Calculations on orthorhombic molybdenum hexafluoride (uniaxial strain ∥ [001]: +0.75%) with r2SCAN+D3(BJ) yield a calculated band gap of 4.42 eV.

With HSE06, we obtain for Ga2AlAs3 [Cmc2_1, #36] (ordering with Cmc21 symmetry, 44% of pairs unlike) a calculated band gap of 1.74 eV.

With PBEsol, we obtain for CdSnCl6 [R-3, #148] (at the lattice parameters of CdRhCl6) a calculated band gap of 2.14 eV.

Calculations on In2Ag2Sn3 [I4/mmm, #139] with LDA yield a calculated band gap of 0.00 eV.

With BLYP, we obtain for CaTi2O4-type magnesium aluminum oxide (biaxially strained by +1.2% in the (001) plane) a calculated band gap of 5.35 eV.

With PBEsol+DMFT, we obtain for VTi2 [Fd-3m, #227] a calculated band gap of 0.00 eV.

Calculations on Lu2Sc6SbAs7 [Imm2, #44] (uniaxial strain ∥ [010]: +2%) with r2SCAN yield a calculated band gap of 0.00 eV.

Calculations on TiCrAs [P-62m, #189] with LDA yield a calculated band gap of 0.00 eV.

Calculations on ZrSn2PtSe8 [P2/m, #10] (P = 1 GPa) with HSE06+D3 yield a calculated band gap of 0.80 eV.

With PBEsol, we obtain for CaCu4In [F-43m, #216] a calculated band gap of 0.00 eV.

Calculations on Ta4Ru3 [P6/mmm, #191] with HSE06 yield a calculated band gap of 0.00 eV.

Calculations on In5P2Bi2Sb [C2, #5] with HSE06 yield a calculated band gap of 0.00 eV.

Calculations on La2Pd2Ag [Cmmm, #65] (biaxially strained by -1% in the (001) plane) with vdW-DF-cx yield a calculated band gap of 0.00 eV.

With HSE06, we obtain for CdAl2O4 (cadmium aluminate) [P-42m, #111] a calculated band gap of 4.10 eV.

Calculations on S [C2/c] with M05 yield a calculated band gap of 3.68 eV. As measured, S (native sulfur, Fddd) has a band gap of 2.6 eV (approximate).

With HSE12s, we obtain for Ca2Au2STeF2 [P4mm, #99] a calculated band gap of 0.81 eV.

With HSE06, we obtain for L12 TiNi3 [Pm-3m] a calculated band gap of 0.00 eV.

Calculations on SnS (tin(II) sulfide) [Amm2, #38] with r2SCAN yield a calculated band gap of 0.00 eV. Experimentally, SnS (orthorhombic, Pnma) has a band gap of 1.07 eV (ceramic).

Calculations on RuCo3 [P-6m2, #187] with HSE12s yield a calculated band gap of 0.00 eV.

Calculations on Sc6MgZnO2 [Fm-3m] (+0.8% biaxial strain in the (110) plane) with HSE06 yield a calculated band gap of 0.00 eV.

Calculations on Nb4W2Si3Ge [Imma, #74] with HSE06 yield a calculated band gap of 0.00 eV.

With r2SCAN, we obtain for HfZrCo2B6 [C2/m, #12] a calculated band gap of 0.00 eV.

Calculations on W3MoS8 [Imm2] (-2% biaxial strain in the (010) plane) with rev-vdW-DF2 yield a calculated band gap of 0.99 eV. Experiment gives Mo0.25W0.75S2 (alloy, P63/mmc) a band gap of 2.27 eV (1 layer, 300 K, scanning tunnelling spectroscopy).

With HSEsol, we obtain for BaNdMn2O5 [P4/mmm, #123] a calculated band gap of 0.00 eV.

Calculations on BaIrSiO6 [P312, #149] with revTPSS yield a calculated band gap of 0.00 eV.

Calculations on CrAsS4 [C2/m, #12] (relaxed from C2) with PBEsol+SOC (remark: doubtful: the gap is so narrow that the bands may be crossed or inverted) yield a calculated band gap of 0.14 eV.

Calculations on Ni5CuIn4 [P4/mmm, #123] with r2SCAN yield a calculated band gap of 0.00 eV.

With GW (G₀W₀@PBE), we obtain for LiNCO [R3m, #160] a calculated band gap of 7.73 eV.

Calculations on BaCaZr2O6 [P4/mmm] (on the lattice of BaCaTi2O6) with GW (G₀W₀@HSE06) yield a calculated band gap of 5.70 eV.

Calculations on Bi4SSeTe4 [R3m, #160] (+2% uniaxial deformation along [11-20], cell otherwise fixed) with HSE06 yield a calculated band gap of 0.47 eV.

Calculations on TaTi3V6W2 [R-3m, #166] (ordering with R-3m symmetry, 50% of pairs unlike) with HSE06 yield a calculated band gap of 0.00 eV.

With LDA, we obtain for FeZn13 [C2/m] (+2.4% biaxial strain in the (001) plane) a calculated band gap of 0.00 eV.